Crystal, Symmetry, experiment, Functional, Bulk elastic modulus [GPa]
monoclinic FeTaO2Te2, P2/m, -, PET-OMat-S (machine-learned potential), 102
rhombohedral GaAlSb2 (gallium aluminum antimonide), R3m, -, PET-OMat-S+D3(BJ) (machine-learned potential), 50
niningerite (MgS), -, bulk modulus = 78.9 GPa, PET-OMAD-S (machine-learned potential), 71
hexagonal intermetallic MoPb2, P6222, -, PET-OMAD-S (machine-learned potential), 101
rhombohedral Ta4VC5 (tantalum vanadium carbide), R-3m, -, PET-OMat-S (machine-learned potential), 308
trigonal Cu6S4SeTe, P3m1, -, MACE-MPA-0 (machine-learned potential), 66
ilmenite MgSnO3, -, -, PBE+D3(BJ), 139
rock-salt ScN, -, "bulk modulus = 221 GPa (powder, synchrotron XRD in a diamond anvil cell to 53.9 GPa)", DFT-PBE, 200
cubic Au, Fm-3m, "bulk modulus = 173.2 GPa (fcc, 293 K)", DFT (LDA), 213
antifluorite Mg2Sn, Fm-3m, "bulk modulus = 41.3 GPa (single crystal, from measured single-crystal elastic constants)", DFT-r2SCAN, 46
trigonal intermetallic TaTiAl10, P312, -, PET-OMat-S (machine-learned potential), 98
fcc Ti, -, "Ti (P63/mmc): bulk modulus = 110 GPa (polycrystal, 99.0% Ti, annealed bar)", EAM (force field), 98